Simulation summary

## β-InSe in P63/mmc
HSE06 results
calculated bandgap: 0.87 eV
lab value: band gap 1.28 eV

## Ca₃Ag₃Mg₄F₁₇ in Pmc2₁
HSE06 results
calculated bandgap: 4.49 eV

## ScInSe₃ in R3m
r²SCAN+rVV10 results
calculated bandgap: 1.43 eV

## copper vanadium selenide in I4̄2m
HSE06 results
calculated bandgap: 0.59 eV

## YGaO₃ in Pnma
r²SCAN+rVV10 results
calculated bandgap: 3.63 eV

## SrCa₂GeS₄ in P3m1
r²SCAN results
calculated bandgap: 1.41 eV

## GeSi₃₅C₃₆ in P3m1
HSE06 results
calculated bandgap: 1.07 eV

## Zn11SnTe8Se4 in P1
HSE06 results
calculated bandgap: 1.65 eV

## BeGaAlSiN₄ in I4̄
HSE06 results
calculated bandgap: 4.60 eV

## La₃Y₂Ga₃O₁₂ in Ia3̄d
HSE06 results
calculated bandgap: 4.79 eV

## SrPt₃O₆ in Immm
HSE06 results
calculated bandgap: 0.64 eV

## In₁₂Ga₁₁Si₂P₂₃ in P3m1, start: r²SCAN
GW (G0W0@r²SCAN) results
calculated bandgap: 0.57 eV

## GeSClF in Pna21
HSE06 results
calculated bandgap: 4.88 eV

## Ag₂BeSiO₄ in Pc
HSE06 results
calculated bandgap: 2.59 eV

## Sr₃Cl₂F₄ in I4/mmm
r²SCAN+rVV10 results
calculated bandgap: 6.63 eV

## Lu₆Zr₁₃N₂₀ in R3̄m
r²SCAN results
calculated bandgap: 0.00 eV

## Ni2PdPt6 in P-31m
r²SCAN results
calculated bandgap: 0.00 eV

## Ca₂O(O₂) in P2/c
HSE06 results
calculated bandgap: 4.84 eV

## Li₂Mg₂SbAs in I4̄2d
r²SCAN+rVV10 results
calculated bandgap: 1.53 eV

## PbMg15Sb8N24 in P1
r²SCANh results
calculated bandgap: 1.40 eV

## CuHgBe₂GaTe₅ in C2
HSE06 results
calculated bandgap: 1.51 eV

## LiBaF3 in Pm-3m
HSE06 results
calculated bandgap: 8.75 eV
lab value: optical gap 10.08 eV (single crystal, VUV absorption edge)

## BaGeF6 in R-3
evGW0 results
calculated bandgap: 11.94 eV

## BiCoS in P2₁3
HSE06 results
calculated bandgap: 0.94 eV